DFT results

Within PBE+D3(BJ), zinc selenide in P6₃/mmc, no. 194 (remark: doubtful) is found to have a VRH shear modulus G of 13.94 GPa, a VRH Young's modulus of 39.56 GPa and a Poisson's ratio (Voigt–Reuss–Hill average) of 0.419. When ZnSe (F-43m) is measured, the shear modulus is 28.9 GPa (polycrystal, ultrasonic pulse-echo overlap), the Young's modulus is 69 GPa and the Poisson's ratio is 0.28 (polycrystal, CVD).
Within PBE+D3(BJ), monoclinic H₂CdO₂ is found to have a VRH shear modulus G of 20.46 GPa, a VRH Young's modulus of 55.47 GPa and an E − E(P3̄m1) of -11.73 meV atom⁻¹.